DFT results

At the PBE0 level, rhombohedral Hf4Te3SeH4I4 (R3m, #160) shows a calculated band-gap energy of 2.8 eV.
According to TM, rhombohedral SrAuBi (R3m, #160) has a calculated band-gap energy of 0.0 eV.
According to MS1, trigonal Sc6O (P-31m, #162) (-3.6% biaxial strain in the (0001) plane) has a calculated band-gap energy of 0.0 eV.
According to SOGGA, tetragonal ordered Hg0.8Zn0.2Se0.2Te0.8 (I-4m2, #119) (-1% biaxial strain in the (001) plane) has a calculated band-gap energy of 0.0 eV.
According to r²SCAN+D3(BJ)-ATM, monoclinic HfVPt2Se8 (P2/m, #10) (no spin) has a calculated band-gap energy of 0.0 eV.
At the B1WC level, dolomite-type Mg0.5Cd0.5CO3 (R-3, #148) shows a calculated band-gap energy of 5.3 eV.
At the PBEsol+D3 level, orthorhombic carbon tetraiodide (Cmc21, #36) shows a calculated band-gap energy of 1.5 eV.
At the DFT-PBEsol level, Y3C2 (R-3m) (+1.6% biaxial strain in the (11-20) plane, other dimensions held) shows a calculated band-gap energy of 0.0 eV.
At the DFT-HSE06 level, BiNbO4 (Cmc21) (-0.75% biaxial strain in the (001) plane) shows a calculated band-gap energy of 3.8 eV. Measurements on unstrained BiNbO4 (phase not stated) find a band gap of 3.5 eV.
According to rev-vdW-DF2, rhombohedral CaZnAsI (R-3m, #166) (+5.4% shear strain between [1-100] and [0001]) has a calculated band-gap energy of 0.5 eV.
At the rev-vdW-DF2 level, SiBr4 (I-43m) (at 1 GPa) shows a calculated band-gap energy of 3.6 eV.
According to HSEsol, trigonal KNiGaF6 (P312, #149) (spins parallel) has a calculated band-gap energy of 6.3 eV.
At the DFT-HSE06 level, tetragonal Ti3Ag2Al (P4/mmm, #123) shows a calculated band-gap energy of 0.0 eV.
At the rMS-RPBEl level, cubic MgMnCuPt (F-43m, #216) (remark: not the ground state) shows a calculated band-gap energy of 0.0 eV.
At the DFT-HSE06 level, orthorhombic silver antimony sulfide (Pnma, #62) (at 3 GPa) shows a calculated band-gap energy of 2.1 eV. Experimentally, AgSbS2 (miargyrite, monoclinic, Cc) at ambient pressure has a band gap of 1.72 eV (powder, diffuse reflectance spectroscopy).
According to GW (G0W0 from r²SCAN), AsS (C2/c) (at 1.5 GPa) has a calculated band-gap energy of 2.0 eV. As measured, AsS (realgar, P21/c) at ambient pressure has a band gap of 2.5 eV.
According to DFT-r2SCAN, monoclinic HfWO4 (C2/m, #12) (remark: doubtful: a missing or small moment may come from starting with too little spin, or none) has a calculated band-gap energy of 0.0 eV.
At the HSEsol level, monoclinic C2N4O4Te3 (C2/c, #15) shows a calculated band-gap energy of 1.3 eV.
According to DFT-HSE06, monoclinic Ag5Te2Cl (C2/m, #12) (on the lattice of Ag5Se2Cl) has a calculated band-gap energy of 1.4 eV.
According to DFT-r2SCAN, B2 NiTi (Pm-3m, #221) has a calculated band-gap energy of 0.0 eV. In experiments on it, the band gap is 0 eV (austenite, metallic, no gap).
According to HISS, triclinic C23H6F10O2S2 (P-1, #2) (at 1 GPa) has a calculated band-gap energy of 2.0 eV.
At the PBEsol+SOC level, tetragonal MgMn2B2 (I4/mmm, #139) shows a calculated band-gap energy of 0.0 eV.
At the HSEsol level, trigonal BiSb5Te9 (P3m1, #156) shows a calculated band-gap energy of 0.4 eV.
According to DFT-HSE06, cubic VCd3 (Pm-3m, #221) has a calculated band-gap energy of 0.0 eV.
At the SOGGA level, monoclinic ordered SnCdSe1.5Te0.5 (C2/m, #12) (at 0.5 GPa) shows a calculated band-gap energy of 0.0 eV.
At the BEEF-vdW level, trigonal Ta2W3Co4 (P-3m1, #164) shows a calculated band-gap energy of 0.0 eV.
At the WC level, BaZrO3 (I4/mcm) (+6.75% shear strain between [100] and [001]) shows a calculated band-gap energy of 2.9 eV. Experiment gives unstrained BaZrO3 (cubic perovskite, Pm-3m) a band gap of 4.8 eV (powder, UV-visible spectroscopy).
According to LDA+U, cubic Ba2GaSbO6 (Fm-3m, #225) has a calculated band-gap energy of 0.4 eV.
According to DFT-HSE06, GdNbO4 (C2/c) (+3% biaxial strain in the (001) plane) has a calculated band-gap energy of 5.4 eV. As measured, GdNbO4 (C2/c) has an optical gap of 4.93 eV (from a fit that allows for excitons, at an unstated temperature, by diffuse reflectance, on a powder).
According to BEEF-vdW, tetragonal AgCuHgSnTe4 (I-4, #82) (-3% uniaxial strain along [100]) has a calculated band-gap energy of 0.0 eV.
At the DFT-PBEsol level, orthorhombic ScPt2Sn (Cmcm, #63) (on the lattice of ScPt2Ge) shows a calculated band-gap energy of 0.0 eV.
At the HISS level, trigonal ordered Mg0.5Cd0.25Zn0.25O (P3m1, #156) (+2.4% biaxial strain in the (0001) plane) shows a calculated band-gap energy of 3.0 eV.